First-principles data

We ran DFT-PBEsol on a (112̄0) slab of Ga₃AlPSb₃ (slab thickness of about 8 Å, indexed in the ordered cell, Sb atoms nearest the surface replaced with As) and found that its ionisation energy is 5.17 eV.
When Nb6SnWS16 (space group Pm) is calculated with rev-vdW-DF2 (remark: doubtful: the average over energy may be far from the value at the Fermi level itself, and can even change the other way), the N(E) within ~0.4 eV of EF is 0.647 states/eV per atom.
When CaYPt4Sn2 (space group P-6m2) is calculated with PET-MAD-S 1.6 (machine-learned potential), the Voigt–Reuss–Hill shear modulus is 46.11 GPa, the aggregate Young's modulus Y (VRH) is 120.5 GPa, the elastic stiffness coefficient c11 is 195.1 GPa, the elastic stiffness coefficient c12 is 102.5 GPa, the elastic stiffness coefficient c13 is 66.03 GPa and the elastic stiffness coefficient c33 is 120.0 GPa.
When a Si-for-Al substitution in cubic Zn₇Al (space group Fm3̄m, no. 225) (substituted fraction x = 1/4) is calculated with DFT (LDA), the N(E) within ~0.4 eV of EF is 0.298 states/eV per atom.
We ran MACE-MPA-0 (machine-learned potential) on Hf2TaMoGe2 (space group Pmc21) and found that its isotropic aggregate VS is 2.731 km s⁻¹ and its θD from the mean sound velocity is 348.6 K.
We ran DFT-r2SCAN on a Pt-for-Ni substitution in cubic Nb₃Ni (space group Pm3̄n, no. 223) (substituted fraction x = 1/8) and found that its lattice constant a is 5.084 angstrom, its average distance from the dopant site to its 12 nearest neighbors is 2.878 angstrom and its relative change in volume per atom is 0.834 %.
When orthorhombic YbPd₄Pt (space group Cmmm, no. 65) is calculated with DFT-r2SCAN (remark: doubtful: the cell and its end members may not have kept one structure), the E_mix (ref. YbPt₅ and YbPd₅, both P6/mmm) is -15.86 meV/atom.
When orthorhombic Y₂Ni₂Ga (space group Immm, no. 71) is calculated with r2SCAN+rVV10, the theoretical energy band gap is 0.00 eV.
We ran HSE12 on a Bi-for-Te substitution in chalcopyrite silver aluminum ditelluride (substituted fraction x = 1/16) and found that its theoretical largest gap near EF is 1.018 eV, its theoretical ε(lowest unoccupied) − ε(highest occupied) is 0.911 eV, its net spin magnetisation per cell is 1 μ_B and its largest on-site spin moment is 0.284 μ_B. Experiment gives undoped AgAlTe2 (I-42d) a band gap of 2.3 eV.
We ran PBEsol+DMFT on BaV3O8 (space group P21/m) and found that its largest persistent d-electron local moment in the paramagnet is 0.920 μ_B and its largest instantaneous d-shell moment m_inst is 1.594 μ_B.
We ran DFT-r2SCAN on Ba2IrNiZn6 (space group R-3m) and found that its formation energy per atom is -0.32 eV per atom.
We ran DFT-PBEsol on Ni substituting for Co (6-fold site) in Hf4Co7Ge6 (space group Im-3m) (1 in 14) and found that its energy of substitution is 0.24 eV.
We ran vdW-DF-cx on a neutral P vacancy (site 1 of 2) in B3P2As (space group P3m1) (24-atom cell, from the pure elements) (remark: doubtful: it includes the strain energy of another functional's geometry) and found that its energy of formation is 5.59 eV.
When a neutral Cd vacancy (site 2 of 5) in Cd5Hg2Se7 (space group P1) (28-atom cell, from the pure elements) is calculated with DFT-PBEsol, the energy of formation is 3.05 eV.
We ran DFT-r2SCAN on the (110) face of cubic dipalladium silicide (space group Fm3̄m, no. 225) (slab thickness = 12.0 Å) and found that its N(E) within ~0.2 eV of EF is 0.321 states/eV per atom.
When CoNi3 (space group R-3m) is calculated with EAM (force field), the Voigt–Reuss–Hill shear modulus is 79.71 GPa, the aggregate Young's modulus Y (VRH) is 208.4 GPa, the elastic stiffness coefficient c11 is 238.6 GPa, the elastic stiffness coefficient c12 is 151.0 GPa, the elastic stiffness coefficient c44 is 119.0 GPa and the Poisson's ratio from the Hill-averaged bulk and shear moduli is 0.307.